ordered WS$_{1.2}$Se$_{0.8}$ (space group Cm, no. 8), biaxially strained by -1.6% in the (001) plane
functional: GFN1-xTB (tight binding)
calculated band gap: 1.48 eV

Ba1 Mn1 Sb2 (space group I4/mmm, no. 139)
functional: r²SCAN+rVV10
calculated band gap: 0.00 eV

HfPdPb (space group Cmcm), at 10 GPa
functional: r2SCAN meta-GGA
calculated band gap: 0.00 eV

dhcp aluminum, ε$_{biax}$ = +3% in the (0001) plane, all other strains zero
functional: r2SCAN meta-GGA
calculated band gap: 0.00 eV
experimental value: unstrained Al (phase not stated): band gap 0 eV (a metal, no gap)

As1 O2 Se2 Ta1 (space group Cmmm, no. 65)
functional: DFT (PBEsol)
calculated band gap: 0.00 eV

rutile tin dioxide (space group P4$_{2}$/mnm, no. 136), external pressure of 4.5 GPa
functional: PBEsol+U
calculated band gap: 1.11 eV
experimental value: SnO2 (P42/mnm) at ambient pressure: band gap 3.5 eV (approximate)

Cd1 Se2 Sn1 (space group P4/mmm, no. 123)
functional: DFT (PBEsol)
calculated band gap: 0.00 eV

Al6N5P (space group Cm)
functional: revTPSS
calculated band gap: 0.75 eV

Hf3TiO8 (space group Pmmm)
functional: HSE06 hybrid DFT
calculated band gap: 3.87 eV

Sr2AlTaO6 (space group P4/mmm), on the lattice of Ba2AlTaO6
functional: HSE06@PBE
calculated band gap: 3.10 eV

Ge1 La1 O7 Si1 Y1 (space group P1, no. 1)
functional: HSE06 hybrid DFT
calculated band gap: 6.13 eV

ordered In$_{0.2}$Sc$_{0.8}$N (space group I4/m, no. 87)
functional: HSE03
calculated band gap: 1.83 eV

ordered MoS$_{1.5}$Se$_{0.5}$, 2D form, in-plane strain: +2.4%, biaxial
functional: MS2
calculated band gap: 1.04 eV

Cu2 Hg1 Si1 Te4 (space group C2, no. 5)
functional: r²SCAN+D3(BJ)
calculated band gap: 0.49 eV

magnesium orthosilicate (space group I4/mmm, no. 139), external pressure of 5 GPa
functional: HSE06@PBE
calculated band gap: 5.47 eV
experimental value: Mg2SiO4 (forsterite, olivine, Pnma) at ambient pressure: band gap 8.8 eV (approximate)

Hf1 S4 Sn1 (space group P2/m, no. 10)
functional: HSE06 hybrid DFT
calculated band gap: 0.84 eV

lanthanum vanadite (space group R$\bar{3}$c, no. 167)
functional: r2SCAN meta-GGA
calculated band gap: 0.00 eV
experimental value: LaVO3 (Pnma): optical gap 1.0 eV (indirect absorption edge, approximate)

famatinite-type Cu$_{3}$AsSe$_{4}$, biaxially strained by +2% in the (001) plane
functional: r2SCAN meta-GGA
calculated band gap: 0.00 eV
experimental value: unstrained Cu3AsSe4 (I-42m): band gap 0.88 eV (298 K)

Gd1 O2 Y1 (space group R3m, no. 160), biaxially strained by +2% in the (0001) plane
functional: DFT (PBE)
calculated band gap: 0.00 eV

half-Heusler LuPtBi
functional: optB86b-vdW
calculated band gap: 0.00 eV

Hf1 Pt1 Ru1 Si2 (space group I$\bar{4}$m2, no. 119)
functional: DFT (PBEsol)
calculated band gap: 0.00 eV

orthorhombic SrCuO$_{2}$, biaxially strained by -1.5% in the (001) plane
functional: PBE+D3(BJ)
calculated band gap: 0.00 eV
experimental value: SrCuO2 (Cmcm): optical gap 1.42 eV (roughly, for light polarised along the Cu–O chains, at 300 K, by optical absorption and photoreflectance, on a single crystal)

Si7C3Ge4 (space group R3m)
functional: r2SCAN meta-GGA
calculated band gap: 0.00 eV

W2SSe3 (space group P-6m2)
functional: PBE0
calculated band gap: 1.69 eV